formula  space group  lab value  theory  volume [Å³ per atom]
BaSn2O3  Cmcm  -  r2SCAN+rVV10  21.4
NpTi2O6  C2/m  -  r2SCAN+U  12.4
CaGeO3 garnet  -  CaGeO3 (Pnma): volume = 10.32 Å³/atom (diffraction)  HSE06  12.2
TiP-type ZrAs  P6_3/mmc  volume = 20.16 Å³/atom (diffraction)  r2SCAN  20.5
Y12Co6Al  Im-3  -  r2SCAN  24.1
Nd2ZnSi3  P6/mmm  -  r2SCAN  20.6
GaSbO3  P21/c  -  HSE06  13.3
La3Mo2N6  I4/mmm  -  r2SCAN  14.6
Ce2BiN  P4/nmm  -  r2SCAN  26.3
LiPd6Te  Fm-3m  -  r2SCAN  15.5
Bi4In2S9  P-3c1  -  HSE06+D3  24.6
Ba2Pd  Pnma  -  PBEsol  35.0
Ta2Nb2C3  C2/m  -  r2SCAN  12.5
Sc11Ni4Al9  Cmmm  -  r2SCAN  17.9
Cu2BeSnTe4  I-4  -  HSE06  27.2
SrCu3Mn4O12  Im-3  -  r2SCAN+U+rVV10  9.4
Y4PdCd  F-43m  -  r2SCAN  27.0
Be2Si2As3P  C2  -  r2SCAN  18.3
Sc4Te4Se  C2/m  -  r2SCAN+rVV10  26.0
Pt3Bi2Se2  I2_13  -  r2SCAN  22.8
Ho5Pt2Te2  Cmcm  -  HSE06  26.1
CaOsSi2  Cmcm  -  r2SCAN  18.4
alpha-V2O5  Pmmn  volume = 12.65 Å³/atom (diffraction)  r2SCAN+U  12.8
Pt3Te2  R32  -  r2SCAN+rVV10  20.9